Task: estimate the DFT (LDA) result for hexagonal C1 Ge1 Sn2 (P-6m2).
Answer: cell volume per atom 19.9 A^3/atom

As measured, Mn4N (Pm-3m) has a volume of 11.57 Å³/atom (diffraction).
Q: What does PET-OMat-S (machine-learned potential) give for antiperovskite Mn4N (Pm-3m)?
A: The cell volume per atom is 10.5 A^3/atom.

Task: estimate the r2SCAN+rVV10 result for hexagonal I2 La1 P1 Pb1 (P-6m2).
Answer: cell volume per atom 45.9 A^3/atom

Experimentally, AlNi (Pm-3m) has a volume of 11.96 Å³/atom (diffraction).
Task: estimate the DFT-PBEsol result for B2 AlNi (Pm-3m).
Answer: cell volume per atom 11.7 A^3/atom